r²SCAN run on Sc6Co5 (Immm, orthorhombic) finished: volumetric mass density = 5.13 g/cm^3, energy relative to competing phases = 60 meV per atom, cohesive energy per atom = 4.55 eV atom⁻¹, density of states at the Fermi level = 0.38 per eV per atom
r²SCAN run on half-Heusler TiNiSb, (110) facet finished: WF = 4.33 eV
r2SCAN+rVV10 run on BiSb2Te3 (P-3m1, trigonal) finished: ΔHf = -0.16 eV atom⁻¹
Boltzmann equation in the hybrid HSE06 run on Cu3MgV4O14 (P1) (remark: without scattering by spins) finished: lattice thermal conductivity anisotropy κ_max/κ_min at 300 K (HSE06) = 2.34, smallest principal value of the lattice thermal conductivity tensor at 300 K (HSE06) = 1.08 W/(m K), orientationally averaged κph at T = 300 K from the BTE with HSE06 force constants = 1.93 W/(m K)
r2SCAN with the coupling to phonons run on NaAgAs (Imm2, orthorhombic) finished: r2SCAN electronic specific heat coefficient γ, including any spin-orbit correction = 1.74 mJ/(mol K²)
r²SCAN run on ordered Rb0.25Na0.75Hg (Pmma, orthorhombic), (100) facet finished: surface formation energy = 0.29 J/m²
PBEsol with the coupling to phonons run on Y3NiZn3Ge2 (P-62m, hexagonal) finished: electronic heat capacity coefficient γel = 12.05 mJ/(mol K²)
Meep, on r2SCAN with the gap of HSE06 run on FeMoO4 (P-1, triclinic) finished: wire-grid ER (365 nm) = 5.5 dB, optical transmittance of the wire grid at a wavelength of 365 nm = 70 %
r²SCAN run on MgIr2Si2 (I4/mmm, tetragonal) finished: elastic shear modulus = 64 GPa, E-modulus = 171 GPa
r²SCAN run on MgSiO3 post-perovskite (Cmcm) finished: volume per atom = 8.1 Å³/atom [measured: MgSiO3 (Pbca): volume 10.41 Å³/atom (diffraction)]
r²SCAN run on Gd2O2Se (P-3m1) finished: elastic shear modulus = 63 GPa, E-modulus = 159 GPa
phonons alone in r2SCAN, at 300 K run on BaCuSi (P63/mmc, hexagonal), spin-orbit: if heavy finished: ρph(300 K) from r2SCAN with any SOC correction = 28.49 μΩ·cm, electron MFP at 300 K (r²SCAN, incl. SOC correction if any) = 5.4 nm
r²SCAN run on Ba(IO3)2 (C2/c, monoclinic) finished: incompressibility = 26 GPa
GGA-PBEsol run on Tb2Co3Ge5 (Ibam, orthorhombic) (remark: 4f moments left out; the magnetic order is undecided) finished: largest local moment = 0.46 Bohr magnetons, net magnetization = 0.04 T, magnitude of the spin polarization at the Fermi level = 6 %, energy gain of the FM state over the most stable alternative spin configuration = 1 meV per magnetic atom
r²SCAN run on BaPd2Bi (Pmmn, orthorhombic), (001) facet finished: WF = 1.94 eV
phonons at Γ and the response to a field (r2SCAN+rVV10) run on AgGa2AsSe2 (I-4m2, tetragonal) finished: total (electronic + ionic) dielectric constant passed to AMSET = 12.0, effective polar optical phonon energy = 25 meV
HSE run on Mg2CdZnS4 (I-42m) finished: largest principal value of the lattice thermal conductivity tensor at 300 K (HSE06, phonon BTE) = 11.54 W/(m K), ΔκL/κL from natural to isotopically pure composition (HSE06, 300 K) = 3.19 %
r2SCAN+rVV10 run on Ac3SnSe2 (P-3m1), (01-12) surface finished: surface formation energy = 0.66 J/m²
Boltzmann equation in r2SCAN+U run on Tm2CuO4 (P21/c, monoclinic) finished: off-diagonal share of the phonon thermal conductivity at 300 K in an r2SCAN+U BTE calculation = 4.29 %, mean phonon Γ/ω at 300 K (r2SCAN+U BTE) = 1.74 %
r2SCAN+rVV10 run on Ca2InN (Cmcm, orthorhombic) finished: volume per atom = 21.7 Å³/atom [measured: volume 22.16 Å³/atom (diffraction)]
r2SCAN+rVV10 run on SbB3O6 (C2, monoclinic), (20-1) facet finished: ionization energy = 7.82 eV
Boltzmann equation in PET-OMat, on a structure that the potential relaxed and DFT didn't run on MgNiSi2O6 (C2/c, monoclinic), temperature: 300 (remark: without scattering by spins) finished: average κL at 300 K (MLIP, BTE) = 9.63 W/(m K), largest principal value of the lattice thermal conductivity tensor at 300 K (machine learning interatomic potential, phonon BTE) = 14.09 W/(m K), smallest principal value of the MLIP-based BTE lattice thermal conductivity tensor at 300 K = 6.23 W/(m K), κL,max/κL,min at 300 K (MLIP, BTE) = 2.26, average isotopically pure lattice thermal conductivity at 300 K (BTE, machine-learning potential) = 9.74 W/(m K), κ_lat (a axis, 300 K, MLIP-BTE) = 6.87 W/(m K)
HSE run on Ba2SrY2Cu2PtO10 (C2/m, monoclinic), temperature: 300 (remark: without scattering by spins) finished: largest principal value of the lattice thermal conductivity tensor at 300 K (HSE06, phonon BTE) = 3.89 W/(m K), mean phonon thermal conductivity κph at 300 K for isotopically pure material (Boltzmann transport, HSE06) = 3.40 W/(m K), a-axis lattice thermal conductivity at 300 K (BTE, HSE06) = 3.20 W/(m K), HSE06 phonon thermal conductivity in the b direction at 300 K from Boltzmann transport theory = 3.89 W/(m K), BTE-predicted c-direction phonon thermal conductivity κph at 300 K in HSE06 = 3.40 W/(m K)
Boltzmann equation in r2SCAN run on YZnPO (R-3m, rhombohedral) finished: r2SCAN BTE coherent share of κ_lat at 300 K = 2.00 %, max-to-min anisotropy ratio of the phonon thermal conductivity at 300 K from r²SCAN BTE calculations = 1.62, minimum over directions of the lattice thermal conductivity κl at 300 K from r2SCAN Boltzmann transport = 6.06 W/(m K), average frequency-normalised phonon linewidth at 300 K (Boltzmann transport, r2SCAN) = 2.00 %, orientationally averaged κ_lat at 300 K from r2SCAN = 8.6 W/(m K)